First-principles data

- Sr3PtIn3Sn2 (P-62m), +1% uniaxial strain along [0001], other dimensions held: PBEsol D(E) averaged from about 0.2 eV below to about 0.2 eV above E_F 0.382 states/eV per atom, strain energy per atom 0.742 meV/atom, longitudinal stress in uniaxial tension (+) or compression (−) 0.903 GPa
- Ta6Al7 (R-3m), -3% uniaxial strain along [11-20], other dimensions held: PBEsol D(E) averaged from about 0.4 eV below to about 0.4 eV above E_F 0.569 states/eV per atom, strain energy per atom 15.15 meV/atom, longitudinal stress in uniaxial tension (+) or compression (−) -10.58 GPa
- PbMgSe₂ (C2/m, No. 12): r2SCAN formation energy -1.00 eV per atom
- Zn₂Hg₂STe₃ (P3m1, No. 156): r2SCAN calculated electronic band gap 0.00 eV
- Ta₄Te₅S₃ (Cm, No. 8): HSE06 (remark: doubtful: it includes the strain energy of another functional's geometry) formation energy -0.72 eV per atom
- SmIr₃B (Pm3̄m, No. 221), under biaxial strain of -0.75% in the (001) plane: r2SCAN magnetization M 0.99 μB per atom
- Ta₂Mo₈AlNi (P1̄, No. 2): PBEsol D(E) averaged from about 0.4 eV below to about 0.4 eV above E_F 0.894 states/eV per atom, isotropic shear modulus μ (Hill approximation) 93.50 GPa, polycrystalline Young's modulus (Hill) 247.8 GPa, isotropic Poisson ratio (VRH) 0.325, polycrystalline longitudinal sound velocity 5.728 km/s, S-wave velocity of the polycrystalline material 2.915 km/s
- SrIn6Zn4 (P-6m2): HISS average volume per atom 23.2 Å3/atom
- Zr₃GeO₈ (I4̄2m, No. 121), under 3 GPa pressure: HSE06 average volume per atom 10.8 Å3/atom [experimental value: Zr3GeO8 (I-42m) at ambient pressure: volume = 10.91 Å³/atom (diffraction)]
- Ba2Zn2GeSn (P-6m2), +3% uniaxial strain along [0001]: r2SCAN average transverse strain -0.481 %
- FeMnO3 (P21/m): PBEsol+DMFT calculated electronic band gap 1.50 eV
- ScIr2Cd (Fm-3m): optB88-vdW formation energy -0.53 eV per atom